DFT results

compound  space group  system  method  calculated E_gap [eV]  experiment
TiO2  P42/nmc  on the lattice of HfO2  revPBE  1.82  unstrained TiO2 (phase not stated): band gap = 3.0 eV (298 K)
Ni (nickel)  Fd-3m  -  PBEsol  0.00  Ni (Fm-3m): band gap = 0 eV (a metal, no gap)
Ga4Al2P3Sb3  P-4m2  constrained to the Ga4Al2P3As3 lattice  PBE  0.38  -
CdP4 (cadmium tetraphosphide)  P2_1/c  -  PBE  0.25  band gap = 0.91 eV